First-principles data

Within r2SCAN+D4, gold is found to have a longitudinal velocity of sound of 3.17 km s⁻¹, a transverse sound velocity of 1.04 km s⁻¹ and a characteristic Debye temperature Θ of 135 K. When it is measured, the longitudinal speed of sound is 3240 m/s (293 K, hard-drawn), the transverse speed of sound is 1.2 km/s (polycrystal, 295 K) and the Debye temperature is 170 K (fcc).